Computed values

At the GFN1-xTB (tight binding) level, monoclinic W₄SeS₇ (Cm) shows a direction-averaged hole mass m_h (harmonic mean) of 1.121 mₑ. At the GGA-PBEsol level, L10 NiFe (P4/mmm) (under biaxial strain of -2% in the (001) plane) shows a net spin moment of 1.53 μ_B/atom. In experiments on unstrained Fe0.5Ni0.5 (alloy, Fm-3m), the saturation moment per atom is 1.56 μB (single crystal, 300 K, disordered, volume magnetization). According to SevenNet-l3i5 (machine-learned potential), cubic tin ditelluride (Fd3̄m) has a formation energy from the elements of -0.08 eV per atom. According to GGA-PBE, L10 CoPt has a near-Fermi-level density of states (DOS, window half-width ≈ 0.2 eV) of 1.129 states/eV per atom, an average v_F of 3.798 10⁵ m/s, a DOS spin polarization near E_F of -64.21 % and a largest atomic spin magnetic moment of 1.953 Bohr magnetons. Experiment gives CoPt (P4/mmm) an ordered moment of 1.7 μB (for Co, on a powder).